First-principles data

| Formula | Space group | System | Theory | Remark | Calculated VBM–CBM gap [eV] | measured |
|---|---|---|---|---|---|---|
| rhombohedral ordered Hg0.8Zn0.2Se | R3m, #160 | -1% uniaxial strain along [0001] | DFT (PBEsol) | - | 0.00 | - |
| monoclinic ordered Si2.5Ge0.5N4 | Pm, #6 | - | HSE06 hybrid DFT | - | 5.66 | - |
| tetragonal Ba2BiNbO6 | P4/mmm, #123 | at 2 GPa | DFT (PBEsol) | - | 0.00 | Ba2BiNbO6 (double perovskite, R-3): band gap = 2.8 eV (film, 300 K, UV-vis-NIR absorption) |
| orthorhombic Te | Pmma, #51 | - | HSE06 hybrid DFT | - | 0.00 | Te (P3121): band gap = 0.33 eV |
| monoclinic Ga7P4Sb3 | Cm, #8 | +1.5% biaxial strain in the (001) plane | TASK | - | 0.96 | - |
| tetragonal ordered W0.75Mo0.25O3 | P4/mmm, #123 | +1% biaxial strain in the (001) plane, other dimensions held | DFT (PBE) | doubtful: the gap is so narrow that the bands may be crossed or inverted | 0.11 | - |
| orthorhombic NbRuO4 | Cmmm, #65 | +1% biaxial strain in the (010) plane, other dimensions held | DFT (PBE) | - | 0.00 | - |
| hexagonal ordered MoS0.5Se1.5 | P-6m2, #187 | +1.5% biaxial strain in the (0001) plane, other dimensions held | MS2 | - | 0.46 | - |
| rhombohedral ordered Ga0.5Al1.5O3 | R-3, #148 | +1% biaxial strain in the (0001) plane | DFT-LDA | - | 4.71 | Ga0.5Al1.5O3 (alloy, R-3c): band gap = 7.88 eV (film, XPS energy-loss onset) |
| orthorhombic ScNbSi2 | Pmn2_1, #31 | - | DFT-LDA | - | 0.00 | - |
| hexagonal Pd2Ge | P-62m, #189 | +4.5% biaxial strain in the (10-10) plane, other dimensions held | WC | - | 0.00 | - |
| monoclinic TaMo3CN | Cm, #8 | +2.25% biaxial strain in the (001) plane | DFT-LDA | - | 0.00 | - |
| anatase-type SnO2 | I4_1/amd, #141 | at 9 GPa | HSE06@PBE | - | 3.77 | SnO2 (rutile, P42/mnm) at ambient pressure: band gap = 3.5 eV |
| orthorhombic TaMo3S8 | Pmm2, #25 | - | r2SCAN meta-GGA | - | 0.00 | - |
| monoclinic CdZn3SO3 | Pm, #6 | - | PBE+D4 | - | 0.32 | - |
| rhombohedral InYN2 | R3m, #160 | - | HSE06 hybrid DFT | - | 1.63 | - |
| Zr2N2O | I4/mmm | at 4.5 GPa | HSE06@PBE | - | 2.97 | - |
| alpha-quartz SiO2 | - | -3% biaxial strain in the (0001) plane, other dimensions held | HSE06@PBE | - | 7.71 | unstrained SiO2 (P3121): band gap = 8.6 eV (XPS valence edge plus core-level electron energy loss onset) |
| tetragonal Sr2TiVO6 | P4/mmm, #123 | - | HSEsol | - | 0.00 | - |
| Ga5AlAs6 | Pmm2 | - | HSE06@PBE | - | 1.45 | - |
| ferroelectric LiNbO3 | - | -1.5% biaxial strain in the (0001) plane | RPBE | - | 3.38 | unstrained LiNbO3 (R3c): band gap = 3.76 eV (powder, diffuse reflectance) |
| BaSe3 | P-421m | - | vdW-DF-cx | - | 0.95 | band gap = 1.6 eV (powder, optical absorption edge) |
| rhombohedral InGaAl2O6 | R3, #146 | -0.8% uniaxial strain along [0001] | HSE06@PBE | - | 4.65 | - |
| W4S3Se5 | P3m1 | P3m1 order with 10% unlike pairs | HSE06@PBE | - | 1.19 | - |
| orthorhombic ordered Ge0.25Si0.75O2 | Immm, #71 | +2.25% biaxial strain in the (001) plane, other dimensions held | HSE06@PBE | - | 5.25 | - |
| YAl2N3 | P3m1 | - | r²SCANh | - | 3.33 | - |
| rutile MgF2 | P42/mnm | +0.8% biaxial strain in the (001) plane | WC | - | 6.72 | unstrained MgF2 (P42/mnm): band gap = 12.4 eV (reflectance) |
| CdHgBe2S4 | P3m1 | +1.5% uniaxial strain along [0001], other dimensions held | HSE06@PBE | - | 1.75 | - |
| monoclinic ordered Ga0.75Al0.25N | Pm, #6 | at 5 GPa | HSE06@PBE | - | 3.95 | Ga0.75Al0.25N (alloy, amorphous): optical gap = 4.1 eV (film, from transmission cutoff near 300 nm, UV-visible transmission) |
| trigonal ordered Mg0.5Zn0.5O | P3m1, #156 | P3m1 order with 12% unlike pairs | HSE06@PBE | - | 3.06 | Mg0.5Zn0.5O (alloy): band gap = 4.5 eV (film) |
| tetragonal AgCuBr2 | P-4m2, #115 | on the lattice of AgCuCl2 | HSE06 hybrid DFT | - | 2.19 | - |
| cubic ordered LaSb0.25As0.75 | Pm-3m, #221 | - | HSEsol | doubtful: the step to a band edge, which was taken from another method's bands, may not hold here | 0.00 | - |